DFT results

ErSeI (space group Pmmn), +1% biaxial strain in the (001) plane, other dimensions held by rVV10+SOC (remark: not the ground state) -> density of states within about 0.2 eV of the Fermi level 1.129 states/eV per atom, largest spin moment on one atom 2.539 μB, largest orbital moment on one atom, in size 1.849 μB
hexagonal MoMnP2 (space group P6_3/mmc) by PBEsol+DMFT -> largest lasting moment of a d shell in the paramagnet 1.268 μB, largest instantaneous moment of a d shell 2.222 μB, mass enhancement of the quasiparticles 2.904
orthorhombic CoRu3NbHf3 (space group Amm2), in the unit cell of Ti3NbRu3Co by BEEF-vdW -> density of states within about 0.2 eV of the Fermi level 0.728 states/eV per atom
UPt (space group Cmcm), +3.6% biaxial strain in the (001) plane by DFT (LDA) (remark: doubtful: a label or description may not fit the structure that was computed) -> largest spin moment on one atom 0.303 μB
rhombohedral Co6Mo7 (space group R-3m) by GAM -> energy of formation 0.13 eV/atom
monoclinic BaClI (space group C2/m) by rev-vdW-DF2 -> density 4.015 g/cm³, mean distance to the nearest neighbour 3.206 Å, lattice constant a 11.55 Å, lattice constant b 5.079 Å, lattice constant c 8.697 Å, β of the conventional cell 103.7 °; vs measured: BaClI (Pnma): density 4.6 g/cm³ (Eu-doped)
orthorhombic MgSrSi (space group Pnma) by MACE-MPA-0 (machine-learned potential) -> volume 25.4 Å³/atom
monoclinic CF4 (space group C2/c), under 2 GPa pressure by vdW-DF2 -> lowest optical phonon at the zone centre (negative if imaginary) 62.74 cm⁻¹
CeRu2CP (space group Cmcm), +2.25% biaxial strain in the (001) plane by DFT-r2SCAN -> energy relative to the unstrained cell 15.32 meV/atom, mean in-plane stress, positive in tension 7.175 GPa
tetragonal In5PtHf (space group P4/mmm) by HISS -> density of states within about 0.2 eV of the Fermi level 0.311 states/eV per atom
Co4In3Sn3 (space group P2/c) by DFT-HSE06 -> calculated band gap 0.00 eV
monoclinic MoMgCa2O6 (space group C2/m) by DFT-PBEsol -> density 4.284 g/cm³, mean distance to the nearest neighbour 2.002 Å, lattice constant a 9.400 Å, lattice constant b 5.466 Å, lattice constant c 5.468 Å, β of the conventional cell 125.1 °
tetragonal BiNd2O2 (space group I4/mmm) by DFT-PBEsol -> density 8.361 g/cm³, mean distance to the nearest neighbour 2.538 Å, lattice constant a 3.928 Å, lattice constant c 13.63 Å, mean distance from the Nd site to its 4 nearest neighbours 2.279 Å; vs measured: a = 3.993 Å (powder)
rhombohedral MoNiF6 (space group R-3) by WC -> largest spin moment on one atom 1.572 μB
monoclinic Na3SiTe3 (space group C2/m) by DFT-r2SCAN -> energy of formation -0.81 eV/atom
MgCuSTe (space group P4/mmm) by DFT-PBEsol -> calculated band gap 0.00 eV
ZrTaMo2S8 (space group Pmm2) by DFT (LDA) -> density of states within about 0.4 eV of the Fermi level 0.537 states/eV per atom
Lu5Cu4Al (space group P4/mmm) by DFT-HSE06 -> density of states within about 0.2 eV of the Fermi level 0.479 states/eV per atom
orthorhombic Cu5AuAg2 (space group Imma) by MACE-MPA-0 (machine-learned potential) -> energy of formation 0.05 eV/atom
Ta3Pd (space group Cmmm), at 8 GPa by DFT-HSE06 -> density of states within about 0.2 eV of the Fermi level 0.733 states/eV per atom, mean Fermi velocity 4.970 10⁵ m/s, shear modulus (Hill average) 55.23 GPa, Young's modulus (Hill average) 153.9 GPa, Poisson's ratio (Hill average) 0.393, longitudinal speed of sound in a polycrystal 4.379 km/s
monoclinic AgPd2Ba2 (space group C2/c), in the unit cell of Sr2Pd2Ag by DFT-r2SCAN -> density of states within about 0.2 eV of the Fermi level 0.430 states/eV per atom, shear modulus (Hill average) 20.76 GPa, Young's modulus (Hill average) 56.73 GPa, Poisson's ratio (Hill average) 0.367, longitudinal speed of sound in a polycrystal 3.486 km/s, transverse speed of sound in a polycrystal 1.600 km/s
trigonal Mo3ZrS7Te (space group P3m1) by r2SCAN+rVV10 -> density of states within about 0.4 eV of the Fermi level 0.174 states/eV per atom
rhombohedral Cr2Ti2HfN5 (space group R3m), under biaxial strain of +2.4% in the (0001) plane, other dimensions fixed by DFT-r2SCAN -> net moment 0.54 μB/atom
cubic Ta3Ba4NaO12 (space group Im-3m), shear strain of +1.5% between the [110] and [001] directions by r2SCAN+rVV10 -> mean electron mass 0.81 m_e